Simulation summary

Within r2SCAN, HfGeO4 (Cmmm) (-2.4% biaxial strain in the (100) plane) is found to have a theoretical band gap of 2.36 eV. Within HSE06, ScRhSi (Pnma) is found to have a density of states within about 0.4 eV of the Fermi level of 0.248 states/eV per atom. WSTe (P63mc) was studied in optB88-vdW, where its bulk modulus equals 50 GPa. Within HSE06, strontium hexafluorozirconate (Fm-3m) (remark: doubtful: it includes the strain energy of another functional's geometry) is found to have an energy of formation of -4.04 eV/atom. Within HSE06+D3(BJ), HfZrV2Se8 (P2/m) (external pressure of 1 GPa) is found to have a theoretical band gap of 0.00 eV. Within LDA, CaAgAs (P-6m2) is found to have a volume of 21.5 Å³/atom. Experiment gives CaAgAs (P-62m) a volume of 21.32 Å³/atom (diffraction). Au3PSe4 (Pmn21) was studied in r2SCAN, where its energy of formation equals 0.02 eV/atom. TiSb3P (Pm) (+1% [010] uniaxial strain) was studied in optPBE-vdW, where its volume equals 25.2 Å³/atom. barium hexafluorozirconate (Fm-3m) (-1.5% (110) biaxial strain) was studied in PET-OMAD-S (machine-learned potential), where its energy relative to the unstrained cell equals 2.275 meV/atom and its mean in-plane stress, positive in tension equals -1.037 GPa. AgPtAu6 (I4/mmm) (+2.25% biaxial strain in (110), no Poisson relaxation) was studied in r2SCAN, where its mean distance to the nearest neighbour equals 2.904 Å, its shortest distance from Ag to its first shell of neighbours equals 2.894 Å and its longest distance from Ag to its first shell of neighbours equals 3.004 Å. Within PBEsol, NiTlS (C2/m) is found to have an elastic Debye temperature of 120.5 K. Within r2SCAN, Sc3S4 (C2/m) (-2.25% biaxial strain in (010), no Poisson relaxation) is found to have a mean distance to the nearest neighbour of 2.525 Å, a shortest distance from Sc to its first shell of neighbours of 2.501 Å and a longest distance from Sc to its first shell of neighbours of 2.593 Å. Within RS-DDH, C16H8F6O6S2 (P-1) (external pressure of 3 GPa) is found to have a theoretical band gap of 3.87 eV. ZrTiTa2N4 (Pmm2) was studied in PET-OMAD-S (machine-learned potential), where its energy of formation equals -1.62 eV/atom. trimanganese silicide (P63/mmc) (two-up, one-down spin sequence) was studied in LDA, where its net moment equals 0.28 μB/atom. Within PBEsol, IrNi8 (I4/mmm) is found to have an energy of formation of 0.02 eV/atom.